Computed values

211 MAX phase Nb2AlC was studied in GGA-PBE, where its D(E) averaged from about 0.2 eV below to about 0.2 eV above EF equals 0.400 states/eV per atom.
Within TPSS, MnCo (P-6m2) (+3% uniaxial deformation along [0001], cell otherwise fixed) is found to have a D(E) averaged from about 0.2 eV below to about 0.2 eV above EF of 1.398 states/eV per atom and an average band velocity magnitude at EF of 3.078 10⁵ m/s.
Within GGA-PBEsol, ZrWC2 (P-6m2) (biaxially strained by -2% in the (0001) plane) is found to have a D(E) averaged from about 0.2 eV below to about 0.2 eV above EF of 0.625 states/eV per atom, an average band velocity magnitude at EF of 3.323 10⁵ m/s, an E_strain of 18.27 meV per atom and a mean in-plane stress σ∥ (positive = tensile) of -13.12 GPa.
WN (P63/mmc) was studied in GGA-PBE, where its D(E) averaged from about 0.2 eV below to about 0.2 eV above EF equals 0.404 states/eV per atom and its average band velocity magnitude at EF equals 7.988 10⁵ m/s.
Cd2SSe (P4/mmm) was studied in AM05 (remark: doubtful), where its D(E) averaged from about 0.2 eV below to about 0.2 eV above EF equals 0.104 states/eV per atom.
Zr6FeTe2 (P-62m) (biaxially strained by +3% in the (0001) plane) was studied in GGA-PBEsol, where its D(E) averaged from about 0.2 eV below to about 0.2 eV above EF equals 0.731 states/eV per atom.
Cd3Al (P4/mmm) was studied in SCAN, where its D(E) averaged from about 0.2 eV below to about 0.2 eV above EF equals 0.310 states/eV per atom.
Within GGA-PBE, Mn2CoAu (P4/mmm) (remark: not the ground state) is found to have a D(E) averaged from about 0.2 eV below to about 0.2 eV above EF of 0.471 states/eV per atom, an average band velocity magnitude at EF of 4.950 10⁵ m/s, a spin polarisation of the electronic states near the Fermi level of -20.09 % and a maximum atom-resolved spin moment of 3.508 Bohr magnetons.
Ga4AsSb3 (P-43m) was studied in GGA-PBE (remark: doubtful), where its D(E) averaged from about 0.2 eV below to about 0.2 eV above EF equals 0.019 states/eV per atom.
Within r²SCAN+D3(BJ), Se (C2/m) (pressurized to 1.5 GPa) (remark: doubtful) is found to have a D(E) averaged from about 0.2 eV below to about 0.2 eV above EF of 0.113 states/eV per atom.
Within r²SCAN, Hf3Nb3SnSb (R3) is found to have a D(E) averaged from about 0.2 eV below to about 0.2 eV above EF of 1.139 states/eV per atom.
Ni3Fe (R-3m) was studied in r²SCAN, where its D(E) averaged from about 0.2 eV below to about 0.2 eV above EF equals 0.921 states/eV per atom, its average band velocity magnitude at EF equals 3.501 10⁵ m/s, its spin polarisation of the electronic states near the Fermi level equals -69.71 % and its maximum atom-resolved spin moment equals 2.797 Bohr magnetons. In the lab, Ni3Fe (Pm-3m) shows an ordered moment of 2.97 μB (for Fe, neutron diffraction).